Computed values

formula & space group & system & theory & remark & result & experimental value \\
\hline
Ni2Au2NaP4 & #164 & - & PBEsol & doubtful & electronic DOS in a window of about ±0.2 eV centered on the Fermi energy 0.514 states/eV per atom & - \\
NiCoIrSi6 & #107 & (001) in-plane biaxial strain of -3% & r2SCAN & - & electronic DOS in a window of about ±0.2 eV centered on the Fermi energy 0.257 states/eV per atom & - \\
ZnCuCl4 & #115 & - & PBE+D3 & - & electronic DOS in a window of about ±0.2 eV centered on the Fermi energy 0.451 states/eV per atom; spin polarization near the Fermi level -93.75 %; maximum local spin moment 0.482 Bohr magnetons & - \\
Si3C & #160 & under uniaxial strain of -3% in the [0001] direction, other dimensions fixed & PBE & - & electronic DOS in a window of about ±0.2 eV centered on the Fermi energy 0.172 states/eV per atom; ⟨v_F⟩ 6.120 10⁵ m/s; stress along the uniaxial loading direction (positive for tension) -10.00 GPa & - \\
MoNb & #166 & - & PBEsol & - & electronic DOS in a window of about ±0.2 eV centered on the Fermi energy 0.889 states/eV per atom; ⟨v_F⟩ 5.908 10⁵ m/s & - \\
SnZrSe4 & #65 & at 6 gigapascals & r2SCAN & - & electronic DOS in a window of about ±0.2 eV centered on the Fermi energy 0.121 states/eV per atom & - \\
L11 CuPt & #166 & (0001) in-plane biaxial strain of +2% & PBEsol & - & electronic DOS in a window of about ±0.2 eV centered on the Fermi energy 0.500 states/eV per atom; ⟨v_F⟩ 6.401 10⁵ m/s & - \\
InBP2 & #160 & - & PBEsol & - & electronic DOS in a window of about ±0.2 eV centered on the Fermi energy 0.065 states/eV per atom & - \\
Cu3MgO4 & #215 & at 16 gigapascals & PBEsol & - & electronic DOS in a window of about ±0.2 eV centered on the Fermi energy 1.040 states/eV per atom; maximum local spin moment 0.000 Bohr magnetons & - \\
TaSnS2Se2 & C2/m & on the lattice of TaPtS2Se2 & LDA & - & electronic DOS in a window of about ±0.2 eV centered on the Fermi energy 0.334 states/eV per atom & - \\
NdAuAl4Ge2 & R-3m & - & PBE & doubtful & electronic DOS in a window of about ±0.2 eV centered on the Fermi energy 0.602 states/eV per atom & - \\
MoVS4 & P-6m2 & -3.6% biaxial strain in the (0001) plane & r2SCAN & - & electronic DOS in a window of about ±0.2 eV centered on the Fermi energy 0.119 states/eV per atom; spin polarization near the Fermi level -32.01 %; maximum local spin moment 0.870 Bohr magnetons & - \\
rock salt titanium nitride & #225 & - & WC & - & electronic DOS in a window of about ±0.2 eV centered on the Fermi energy 0.403 states/eV per atom; ⟨v_F⟩ 7.319 10⁵ m/s & - \\
Mo4Ta3 & #12 & - & revPBE & - & electronic DOS in a window of about ±0.2 eV centered on the Fermi energy 0.486 states/eV per atom & - \\
Pt3Co3Fe2 & #99 & - & PBEsol & - & electronic DOS in a window of about ±0.2 eV centered on the Fermi energy 0.831 states/eV per atom; spin polarization near the Fermi level -35.82 %; maximum local spin moment 2.900 Bohr magnetons & - \\
calcite-type iron borate & - & +0.8% [0001] uniaxial strain & PBEsol & not the ground state & electronic DOS in a window of about ±0.2 eV centered on the Fermi energy 0.741 states/eV per atom; spin polarization near the Fermi level -41.01 %; maximum local spin moment 3.871 Bohr magnetons; energy relative to the unstrained structure 0.182 meV per atom; stress along the uniaxial loading direction (positive for tension) 1.327 GPa & unstrained FeBO3 (R-3c): ordered moment = 4.7 μB (for Fe, at 77 K) \\
VTaS5 & #6 & - & SCAN & - & electronic DOS in a window of about ±0.2 eV centered on the Fermi energy 0.163 states/eV per atom & - \\
indium phosphide & #140 & - & revTPSS & - & electronic DOS in a window of about ±0.2 eV centered on the Fermi energy 0.527 states/eV per atom & - \\
CuSn3O4 & P4mm & -1.6% biaxial strain in the (001) plane & PBEsol+D3(BJ) & - & electronic DOS in a window of about ±0.2 eV centered on the Fermi energy 0.202 states/eV per atom & - \\
GaAl2 & P-3m1 & - & PBEsol & - & electronic DOS in a window of about ±0.2 eV centered on the Fermi energy 0.384 states/eV per atom; ⟨v_F⟩ 13.64 10⁵ m/s & - \\
Sr2Hg4TlIn & R-3m & -3.6% uniaxial strain along [0001], other dimensions held & PBE & - & electronic DOS in a window of about ±0.2 eV centered on the Fermi energy 0.496 states/eV per atom; energy relative to the unstrained structure 5.837 meV per atom; stress along the uniaxial loading direction (positive for tension) -2.074 GPa & - \\
TiHfSiGe & #6 & - & PW91 & - & electronic DOS in a window of about ±0.2 eV centered on the Fermi energy 0.338 states/eV per atom & - \\
VHfO4 & #65 & (001) in-plane biaxial strain of +1.5% & AM05 & - & electronic DOS in a window of about ±0.2 eV centered on the Fermi energy 0.636 states/eV per atom; spin polarization near the Fermi level 100 %; maximum local spin moment 0.996 Bohr magnetons & - \\
NbW2Si6 & C222 & - & r2SCAN & - & electronic DOS in a window of about ±0.2 eV centered on the Fermi energy 0.226 states/eV per atom & - \\